Sc<sub>3</sub>Ag<sub>2</sub>In [P4/mmm, #123] / PET-OMat-S (machine-learned potential) / G<sub>VRH</sub> 30.11 GPa / Young's modulus (Voigt–Reuss–Hill average) 79.49 GPa / elastic constant C<sub>11</sub> 94.22 GPa / elastic constant C<sub>12</sub> 61.14 GPa / elastic constant C<sub>13</sub> 64.70 GPa / elastic constant C<sub>33</sub> 92.01 GPa
CsAsS3 [Immm] / mBJ / effective mass of electrons 2.20 m0
MgSe [I-43m, #217] / DFT-LDA / atomic volume 32 Å³/atom
TiAg2Al [Fm-3m] / AM05 / frequency of the lowest Γ-point optical mode (negative values denote imaginary frequencies) 125.7 cm⁻¹
BiGaCl<sub>6</sub> [R-3, #148] / HSE / theoretical E<sub>gap</sub> 3.5 eV
Si<sub>2</sub>GeC<sub>3</sub> [Cm, #8], ε<sub>biax</sub> = +1.6% in the (100) plane / r²SCAN / hole effective mass m<sub>h</sub>* harmonically averaged over directions 0.609 m0 / avg. in-plane stress (+ = tension) 8.668 GPa
Au<sub>2</sub>HPSe<sub>4</sub> [P1, #1] / r²SCAN / ΔH<sub>f</sub> 0.0 eV/atom
C<sub>7</sub>H<sub>5</sub>N<sub>3</sub>O<sub>6</sub> [P-1, #2] / rVV10 (remark: doubtful: the cell isn't fully relaxed) / theoretical E<sub>gap</sub> 2.5 eV
SnSeS [P2/m, #10] / r²SCAN / density of states N(E) averaged over approximately E<sub>F</sub> ± 0.2 eV 0.095 states/eV per atom
Pt<sub>2</sub>Co<sub>4</sub>Pd [R3m, #160] / GGA-PBEsol (remark: doubtful: the average over energy may be far from the value at the Fermi level itself, and can even change the other way) / density of states N(E) averaged over approximately E<sub>F</sub> ± 0.2 eV 1.081 states/eV per atom
B1 BaO, shear strain of +1.5% between the [001] and [110] directions / r²SCAN / E(ε) − E(0) 0.523 meV/atom / shear stress 0.518 GPa
Sc5As4S [I4/mmm] / PET-OMat-S (machine-learned potential) (remark: without LO-TO splitting) / highest optical phonon frequency at Γ 277 cm⁻¹
TiIrCu<sub>4</sub> [F-43m, #216] / HISS / density of states N(E) averaged over approximately E<sub>F</sub> ± 0.2 eV 0.640 states/eV per atom
Ni<sub>3</sub>Sn [I4/mmm, #139] / PET-OMat-S (machine-learned potential) / atomic volume 13 Å³/atom; vs observed: Ni3Sn (Fm-3m): volume = 13.37 Å³/atom (diffraction)
Al<sub>7</sub>AsSb<sub>6</sub> [I-4m2, #119] / PBEsol+SOC / theoretical E<sub>g</sub>^dir 0.690 eV
Hf2ZrVMn2Si4 [Cm], +2.4% uniaxial strain along [010] / GGA-PBEsol / E(ε) − E(0) 4.113 meV/atom / axial stress under uniaxial loading (tensile positive) 3.716 GPa
ordered Sn<sub>0.5</sub>Ge<sub>0.5</sub>Bi<sub>2</sub>Se<sub>4</sub>, two-dimensional (2D) nanosheet, in-plane strain: +1%, biaxial / r2SCAN+D3(BJ) (remark: doubtful) / E<sub>vac</sub> − E<sub>VBM</sub> 5.8 eV
Ti<sub>3</sub>Au [P4/mmm, #123] / OFR2 / ΔH<sub>f</sub> -0.2 eV/atom
ordered InZrSe<sub>1.5</sub>S<sub>1.5</sub> [Pm, #6], ε<sub>biax</sub> = +1% in the (001) plane / HSE / theoretical E<sub>gap</sub> 0.0 eV
TaPtSi [Pnma], +0.75% biaxial strain in the (001) plane / MACE-MPA-0 (machine-learned potential) / E(ε) − E(0) 2.015 meV/atom / avg. in-plane stress (+ = tension) 2.797 GPa
ordered MgHf<sub>0.5</sub>Ti<sub>0.5</sub>N<sub>2</sub> [P1, #1] / HSE (remark: doubtful: the cells may differ in a second way, such as a distortion that only some of them made, so their differences needn't come from the stated change) / total-energy difference E − E(ordered P2/m) -5.725 meV/atom
Pb<sub>4</sub>CdSeTe<sub>4</sub> [I4/mmm, #139] / GFN1-xTB (tight binding) / bulk modulus K 82 GPa
L12 Ni<sub>3</sub>Si / MACE-MPA-0 (machine-learned potential) / ΔH<sub>f</sub> -0.4 eV/atom; vs observed: formation enthalpy = -149 kJ/mol (298 K)
NiAgIr<sub>6</sub> [P4/mmm, #123] / optB88-vdW / density of states N(E) averaged over approximately E<sub>F</sub> ± 0.2 eV 1.595 states/eV per atom / spin polarization near the Fermi level -16.31 % / highest spin moment of any atom 0.729 Bohr magnetons
Hf<sub>2</sub>Mn<sub>3</sub>Fe [R-3m, #166] / SevenNet-l3i5 (machine-learned potential) / atomic volume 14 Å³/atom
SbS2 [C2/m] / rev-vdW-DF2 / atomic volume 23 Å³/atom
Y3ScO6 [R3], +1.6% uniaxial strain along [0001] / r2SCAN+D3(BJ)-ATM / atomic volume 14 Å³/atom
ZrCo<sub>2</sub>P<sub>2</sub> [P-3m1, #164] / MACE-MPA-0 (machine-learned potential) / frequency of the lowest Γ-point optical mode (negative values denote imaginary frequencies) 147.8 cm⁻¹
WRu<sub>2</sub>Ni<sub>3</sub>Al<sub>4</sub> [P4mm, #99], uniaxial [110] strain of +3% / MS0 / density of states N(E) averaged over approximately E<sub>F</sub> ± 0.2 eV 0.591 states/eV per atom
ordered In<sub>0.2</sub>Al<sub>0.8</sub>Sb<sub>0.8</sub>As<sub>0.2</sub> [I-4, #82] / PET-OMAD-S+D3(BJ) (machine-learned potential) / elastic constant C<sub>44</sub> 35.91 GPa / polycrystalline Poisson's ratio ν (Hill average) 0.294 / empirical Vickers hardness estimate 4.049 GPa / aggregate compressional wave velocity V<sub>P</sub> 4.421 km/s / transverse acoustic velocity v<sub>T</sub> in polycrystalline form 2.388 km/s / Debye temperature from elastic constants 262.2 K
Mn3Co2 [C2/c] / r²SCAN / atomic volume 10 Å³/atom
Hf<sub>4</sub>Zr<sub>2</sub>FeAs<sub>2</sub> [Amm2, #38], uniaxial [010] strain of -2% / r²SCAN / longest Zr–neighbour distance in the first coordination sphere 2.556 Å / average transverse strain 0.676 %